Simulation summary

Crystal & Symmetry & System & experiment & Functional & Remark & Result \\
\hline
orthorhombic KHg$_{2}$AlS$_{4}$ & I222 & (0 0 1) slab, 12.7 Å thick film & - & r2SCAN+D3(BJ)-ATM & - & ionisation energy 6.23 eV \\
trigonal AuAgF$_{6}$ & P312 & Cl at the F position (Cl$_\text{F}$), substituted fraction x = 1/18 & - & RS-DDH & - & calculated maximum gap around the Fermi energy 2.690 eV; calculated occupied-unoccupied gap 2.690 eV \\
monoclinic Cu$_{3}$Au$_{2}$Sn & C2 & - & - & PBEsol & - & density of states N(E) averaged over approximately E$_{F}$ ± 0.4 eV 0.278 states/eV per atom \\
Rb4GeO4 & P-1 & - & - & MACE-MPA-0 (machine-learned potential) & - & bulk modulus 31 GPa \\
rhombohedral IrCo$_{2}$Al$_{4}$ & R$\bar{3}$m & (0001) slab, 12.9 Å thick film & - & r2SCAN & - & E$_{surf}$ 1.91 J/m2 \\
CaMgCu & P4/nmm & (100) surface, 8.5 Å film & - & r2SCAN & - & WF 3.25 eV \\
tetragonal TaW$_{4}$Ir$_{5}$ & P4/mmm & (1 1 0) slab, 7.8 Å thick film & - & HSE06 & - & WF 4.81 eV \\
orthorhombic AgNi$_{2}$GaF$_{8}$ & Cmmm & (1 0 0) slab, 10.0 Å thick film & - & PBEsol & - & E$_{vac}$ − E$_{CBM}$ 6.16 eV \\
orthorhombic Nb$_{5}$Al & Cmmm & (0 1 0) slab, 13.6 Å thick film & - & HSE06 & - & WF 4.88 eV \\
chalcopyrite AgInTe$_{2}$ & - & - & bulk modulus 34.01 GPa (powder) & PBEsol & - & bulk modulus 44 GPa \\
monoclinic CdBiS$_{2}$Cl & C2/m & - & - & PET-OMAD-S (machine-learned potential) & - & heat of formation -0.68 eV/atom \\
Pb4SnSe2Te3 & I4mm & - & - & PBEsol & - & heat of formation -0.40 eV/atom \\
trigonal Ca$_{3}$In$_{4}$Ge$_{2}$ & P31m & neutral native Ge interstitial (Ge$_\text{i}$), 27-atom host supercell, chemical potentials taken from the elemental phases & - & r2SCAN+SOC & doubtful: it includes the strain energy of another functional's geometry & E$_{f}$ 1.93 eV \\
Co4Cu & I4/m & - & - & PBEsol & - & volume 10.6 Å³/atom \\
Sc2NiPtSe7 & Imma & - & - & PBEsol & - & energy of mixing ΔE$_{mix}$ (reference states: Sc$_{2}$Ni$_{2}$Se$_{7}$ and Sc$_{2}$Pt$_{2}$Se$_{7}$, both in space group Fd$\bar{3}$m) 5.220 meV per atom \\
trigonal HfV$_{3}$Ga$_{2}$N$_{2}$ & P3m1 & neutral vanadium-on-Hf antisite, 32-atom host supercell, chemical potentials taken from the elemental phases & - & LDA & doubtful: it includes the strain energy of another functional's geometry & E$_{f}$ 0.68 eV \\
Sr2YS3 & P-3m1 & (10-10) surface, 10.5 Å film & - & r2SCAN & - & nearest-neighbor distance averaged over all atoms 2.807 angstrom; film thickness t from the outermost nuclear positions 9.552 angstrom; separation of the closest pair of atoms 2.606 angstrom \\
Sn3Br2I4 & P-3m1 & - & - & BEEF-vdW & - & heat of formation -0.83 eV/atom \\
monoclinic In$_{2}$Al$_{2}$N$_{3}$Sb & Pm & neutral vacancy on the In sublattice (V$_\text{In}$) (site 2 of 4), supercell size: 32 atoms & - & r2SCAN+SOC & doubtful & density of states N(E) averaged over approximately E$_{F}$ ± 0.4 eV 0.125 states/eV per atom \\
tetragonal KMnCl$_{3}$ & I4/mcm & Br at the Cl position (Br$_\text{Cl}$) (2-fold site), substituted fraction x = 1/24 & - & mBEEF & doubtful: it includes the strain energy of another functional's geometry & energy of substitution 0.49 eV \\
tetragonal TaMo & I4/mmm & (1 1 0) slab, 11.2 Å thick film & - & r2SCAN+SOC & doubtful: it includes the strain energy of another functional's geometry & E$_{surf}$ 3.49 J/m2 \\
monoclinic Fe$_{3}$Ir$_{8}$ & C2/m & (1 0 0) slab, 12.2 Å thick film & - & HISS & - & calculated band gap E$_{g}$ 0.00 eV \\
Lu2O3 & R-3c & (0001) surface, 9.8 Å film & Lu2O3 (Ia-3): electron affinity 2 eV & PBEsol & - & E$_{vac}$ − E$_{CBM}$ 1.33 eV \\
Zr4PdAu & P4/mmm & neutral Pd vacancy, 24-atom cell & - & r2SCAN & - & density of states N(E) averaged over approximately E$_{F}$ ± 0.4 eV 0.672 states/eV per atom \\